DFT results

HISS predicts that stannite Cu2HgGeTe4 [I-42m] has a HISS-predicted energy gap of 0.60 eV and a calculated HISS minimum direct gap minus fundamental gap of 0.09 eV.

DFT-HSE06 predicts that SnMnCdO$_4$ [P4$_1$22, #91] has an enthalpy of formation of -1.61 eV/atom.

DFT-r2SCAN gives LiNa$_3$ [Immm, #71] a bulk modulus of 9 GPa.

DFT-r2SCAN gives the (010) surface of Th3SiBi2 [Fddd] a r2SCAN molecular adsorption energy of NH$_3$ of -1.08 eV.

DFT-r2SCAN gives the (001) InTi$_4$N surface [C2/m, #12] an E$_{surf}$ of 1.86 J/m2.

DFT-HSE06 gives Zr$_3$SiO$_8$ [I$\bar{4}$2m, #121] a net magnetic moment μ of 0.00 Bohr magnetons per atom.

DFT-r2SCAN gives the (332) Y$_4$Si$_3$ surface [I$\bar{4}$3d, #220] an E$_{surf}$ of 1.41 J/m2.

the RPA on the rivals' mixture (on r2SCAN's orbitals) gives Cu$_2$SrO$_2$ [I4$_1$/amd, #141] a RPA energy relative to competing phases of -50 meV per atom.

r2SCAN+rVV10 gives AlLa$_3$O$_6$ [Cmc2$_1$, #36] a bulk modulus of 130 GPa.

DFT-r2SCAN predicts that HgPd$_5$Se [P4/mmm, #123] has a shear modulus of elasticity of 43 GPa and an E of 117 GPa.

r2SCAN+U gives gadolinium titanate [Fd$\bar{3}$m, #227] an enthalpy of formation of -3.62 eV/atom. In experiments on Gd2Ti2O7 (Fd-3m), the formation enthalpy is -3823 kJ/mol (high-temperature oxide melt solution calorimetry).

RPBE gives the (001) SnPd$_5$Si surface [P4/mmm, #123] an E$_{ads}$(H) from RPBE of -0.28 eV, an E$_{ads}$(S) from RPBE of -0.848 eV and a DFT-RPBE ΔΔE_ads(H − S) of 0.56 eV.

r2SCAN+rVV10 predicts that CdMgPo$_2$ [R3m, #160] has a density of 6.22 g cm⁻³, an energy relative to competing phases of 4 meV per atom and a cohesive energy of 2.52 eV/atom.

DFT-r2SCAN gives baddeleyite-type niobium oxynitride [P2$_1$/c, #14] (remark: no self-trapped carrier was found) a self-trapped hole (STH) binding energy of 0.00 eV.

DFT-r2SCAN predicts that the (111) Ga$_2$Ta$_4$C surface [Pbam, #55] has an electron work function of 4.02 eV.

DFT-r2SCAN gives Au$_5$Sr [P6/mmm, #191] an average formation energy E$_f$ for a vacancy set of 0.48 eV.